[an estimate of Ce³⁺'s light (PBEsol ΔSCF and a learned potential's force constants, scaled to measurement)] KGd3O2NI3 [C2/m], site: Gd3: estimated Ce³⁺ 5d→4f emission energy = 2.42 eV
[an estimate of Ce³⁺'s light (PBEsol ΔSCF and a learned potential's force constants, scaled to measurement)] CsYSiS4 [P212121, No. 19]: estimated Ce³⁺ 5d→4f emission energy = 2.67 eV